DFT results

[r2SCAN] Al1 Co1 Fe3 in #166: compression modulus = 159 GPa
[r2SCAN] O4 Sb1 Sc1 in #13: compression modulus = 182 GPa
[PBEsol] Al1 N1 Y3 in #221: compression modulus = 95 GPa
[r2SCAN] spinel CuCr₂Se₄: compression modulus = 80 GPa; vs experimental value: bulk modulus 82 GPa (powder, 300 K, diamond-cell X-ray diffraction in helium)